Calculated properties

Compound & Space group & Method & Remark & Result & expt. \\
\hline
γ-Li3PO4 & - & DFT-PBEsol & without LO-TO splitting & top zone-centre optical mode 1123 cm^-1 & highest zone-centre phonon = 1153 cm⁻¹ (powder, infrared absorption) \\
Y2Mn3FeSi4 & P-4m2, No. 115 & EV93 & - & magnetic moment per atom 0.64 Bohr magnetons per atom & - \\